Computed values

When CS2 (P42/mnm) (at 3 GPa) is calculated with DFT (LDA) (remark: without LO-TO splitting), the highest Γ-point phonon frequency is 1525 cm-1. As measured, CS2 (Cmce) at ambient pressure has a highest zone-centre phonon of 1530 cm⁻¹ (ATR infrared).